First-principles data

NaLaHf2O6 (R3)
functional: DFT (LDA)
remark: doubtful: it includes the strain energy of another functional's geometry
heat of formation: -3.6 eV/atom

Zr3PtSe8 (P-3m1)
functional: rVV10
volume: 25 Å³ per atom

Cs2AuInH6 (Cm)
functional: DFT-PBEsol
low-frequency dielectric constant: 8

Cu2TlGaS4 (I-4)
functional: DFT-r2SCAN
ρ: 5.396 g/cc
⟨dNN⟩: 2.332 Å
lattice parameter a: 5.458 Å
c-axis length: 10.94 Å
mean distance between the thallium site and the 4 closest atoms: 2.566 Å

Ag2CdSiS4 (I-42m)
functional: DFT (LDA)
effective mass of electrons: 0.18 m_0

SnSi2Ge3 (I-4m2), +2% uniaxial strain parallel to [001]
functional: PBEsol on HSE06 bands + SOC
isotropically averaged electron mobility μe at 300 K: 576.3 cm²/Vs
electron mobility μe in the loading direction at T = 300 K: 739.1 cm²/Vs
p-type carrier mobility at 300 K (orientational average): 5680 cm²/Vs
300 K mobility of holes in the loading direction: 4979 cm²/Vs
mean transverse hole mobility μh (⊥ loading axis, T = 300 K): 6030 cm²/Vs

Ag3VTe4 (P-43m)
functional: PET-OMAD-S+D3(BJ) (machine-learned potential)
min. optical phonon freq. at Γ (imag. as negative): 26.17 cm⁻¹

orthorhombic iron disulfide, biaxially strained by -0.75% in the (001) plane
functional: PBEsol+DMFT
computed bandgap: 0.9 eV

chalcopyrite AgInSe2 (I-42d), +1.5% biaxial strain in the (110) plane, other dimensions held
functional: PET-OMat-S (machine-learned potential)
remark: without LO-TO splitting
ω_max(Γ): 183 cm⁻¹
measured: unstrained AgInSe2 (I-42d): highest zone-centre phonon = 219 cm⁻¹ (single crystal, polarised far-infrared reflectivity at room temperature)

SbTe5 (P2/m)
functional: DFT-HSE06
volume: 33 Å³ per atom

RbLiI2 (Cmcm)
functional: DFT-r2SCAN
ρ: 3.579 g/cc
⟨dNN⟩: 3.003 Å
lattice parameter a: 4.734 Å
lattice parameter b: 16.23 Å
c-axis length: 8.365 Å
mean distance between the iodine site and the 2 closest atoms: 2.773 Å

CsKTe (F-43m)
functional: TASK
remark: doubtful
orientationally averaged effective hole mass (harmonic average): 3.045 m_0